C2H6OS (P21/c): calculated and measured properties

Volume: calculated: r²SCAN+rVV10 9.47 Å³/atom | expt.: 9.94 Å³/atom (100 K, diffraction); 9.85 Å³/atom (2 K, diffraction)